Calculated properties

r2SCAN meta-GGA predicts that orthorhombic PdCoSi2 (Pmc21) (remark: doubtful: it includes the strain energy of another functional's geometry) has a formation energy of -0.48 eV atom⁻¹. DFT (PBEsol) predicts that tetragonal MnFeCo (I4mm) (uniaxially strained by +2% along [100]) has a density of electronic states g(E) within roughly 0.2 eV on either side of the Fermi level of 1.136 states/eV per atom, an average electron speed at the Fermi level of 2.695 10⁵ m/s, a largest atomic spin magnetic moment of 2.377 μ_B, a ΔE vs. the undeformed cell of 1.932 meV atom⁻¹ and a uniaxial stress (tension positive) of 2.860 GPa. PET-OMat-S+D3(BJ) (machine-learned potential) predicts that rhombohedral ordered GaTe0.25Se0.5S0.25 (R3m) has a softest optical mode frequency at q = 0 (negative if unstable) of 20.82 cm^-1. TPSS predicts that monoclinic ordered Hf0.5Zr1.5CN (Cm) has a density of electronic states g(E) within roughly 0.2 eV on either side of the Fermi level of 0.253 states/eV per atom. WC predicts that cubic HoAuSn (F-43m) has a density of electronic states g(E) within roughly 0.2 eV on either side of the Fermi level of 6.081 states/eV per atom, an average electron speed at the Fermi level of 0.337 10⁵ m/s, a spin polarization near E_F of -95.70 % and a largest atomic spin magnetic moment of 3.646 μ_B. HSE06@PBE gives monoclinic ordered Sn0.5Ge0.5Si2N4 (Pm) (uniaxially strained by -3% along [001]) a calculated lowest direct band-gap energy E_dir of 4.278 eV. PET-OMAD-S (machine-learned potential) predicts that orthorhombic Cd2MgS2Se (Imm2) has an atomic volume of 25.1 Å³ per atom. GW (G₀W₀@PBE) predicts that zinc-blende CdTe (F-43m) has a calculated lowest direct band-gap energy E_dir of 1.150 eV. In experiments on it, the band gap is 1.5 eV (bulk). DFT (PBE) gives an atomically thin sheet of HfS2 (keeping the TiS2 lattice) an average nearest-neighbor distance ⟨d_NN⟩ of 2.504 Å, a vertical height h between the lowest and highest atoms of 3.092 Å and a mean distance between the hafnium site and the 6 closest atoms of 2.504 Å. PET-OMat-S (machine-learned potential) predicts that monoclinic Li3Al2NiO6 (C2/m) (remark: without LO-TO splitting) has a highest optical phonon frequency at Γ of 622 cm^-1. SevenNet-l3i5 (machine-learned potential) gives wurtzite InN (0.5 GPa) an atomic volume of 16.0 Å³ per atom. In the lab, InN (P63mc) at ambient pressure shows a volume of 15.39 Å³/atom (diffraction). HSE03 gives orthorhombic ZnSiO3 (Ibam) a calculated lowest direct band-gap energy E_dir of 5.201 eV.